Simulation summary

Q: What does DFT-PBEsol give for HfSc2PdCu2Zn3 (Amm2)?
A: The calculated VBM–CBM gap is 0.00 eV.

Q: What does DFT-HSE06 give for the Au3Ag7 (0 0 1) surface (C2/m) (14.3 Å thick layer)?
A: The calculated VBM–CBM gap is 0.00 eV.

Q: What does DFT-HSE06 give for the (11-20) surface of CdSnO3 (R3c) (5.5 Å film)?
A: The calculated VBM–CBM gap is 2.38 eV.
Experimentally, bulk CdSnO3 (Pnma) has an optical gap of 3.0 eV (at an unstated temperature).

Q: What does DFT-PBEsol give for the Ti4AlSnC2 (11-20) surface (P-6m2) (7.7 Å thick layer)?
A: The calculated VBM–CBM gap is 0.00 eV.

Task: estimate the r2SCANh result for CaBiSe2F (P4/nmm).
Answer: calculated VBM–CBM gap 1.34 eV

Task: estimate the AM05 result for Al3GaAs4 (P-43m).
Answer: calculated VBM–CBM gap 1.10 eV
Measurements on Ga0.25Al0.75As (alloy, F-43m) find a band gap of 2.0 eV (300 K, indirect, Schottky barrier photoresponse).

Task: estimate the WC result for the BaAuGa2 (0 0 1) surface (Cmcm) (7.2 Å thick layer).
Answer: calculated VBM–CBM gap 0.00 eV

Q: What does DFT-HSE06 give for the MgSc2Ir (1 1 0) surface (P4/mmm) (8.8 Å thick layer)?
A: The calculated VBM–CBM gap is 0.00 eV.